DFT results

[rSCAN] GaAlNAs in P3m1, -3% biaxial strain in the (0001) plane: DOS within ~0.2 eV of E_F = 0.131 states/eV per atom
[DFT-PBEsol] ordered MgS0.5Se0.5 in P-4m2, no. 115, under biaxial strain of +2% in the (001) plane, other dimensions fixed: lowest zone-center optical phonon frequency (negative if imaginary) = 104.3 cm^-1, mean electronic dielectric constant ε_∞ = 4.466, directionally averaged long-wavelength refractive index = 2.113, optical birefringence (extraordinary minus ordinary) = -0.002
[rev-vdW-DF2] h-boron nitride, +2.4% (0001) biaxial strain: length of lattice vector a = 2.570 angstrom, cell parameter along the c axis = 6.573 angstrom, D_calc = 2.192 g/cm³, average nearest-neighbour interatomic distance = 1.484 angstrom, shortest N nearest-neighbour distance = 1.484 angstrom, distance from nitrogen to the furthest atom in its first coordination sphere = 1.484 angstrom; vs observed: unstrained BN (hexagonal, P63/mmc): density = 2.27 g/cm³ (theoretical density); unstrained BN (hexagonal, graphite type, P63/mmc): a = 2.51, c = 6.69 Å (298 K)
[DFT-PBEsol] cubic Ba2BiTaO6 in Fm-3m, no. 225, +3% [111] uniaxial strain: calculated energy gap = 2.3 eV; vs observed: Ba2BiTaO6 (R-3): band gap = 3.2 eV (film, 40 nm, optical absorption)
[DFT-PBEsol] AlMoCo4 in F-43m: D_calc = 8.684 g/cm³, average nearest-neighbour interatomic distance = 2.421 angstrom, length of lattice vector a = 6.498 angstrom, average distance from the Al site to its 16 nearest neighbors = 2.723 angstrom
[DFT-PBE] ordered Hf0.4Zr0.6O2 in I4/mmm, no. 139, -1% (001) biaxial strain: length of lattice vector a = 3.570 angstrom, cell parameter along the c axis = 25.59 angstrom, D_calc = 8.050 g/cm³, average nearest-neighbour interatomic distance = 2.193 angstrom, shortest Hf nearest-neighbour distance = 2.189 angstrom, distance from hafnium to the furthest atom in its first coordination sphere = 2.189 angstrom
[r²SCAN+rVV10] B2NAs in P-6m2, no. 187: formation enthalpy = 0.6 eV per atom
[DFT-PBEsol] Pd3Ni3GeSi2 in P-6, no. 174, under an applied pressure of 4 GPa: DOS within ~0.2 eV of E_F = 0.240 states/eV per atom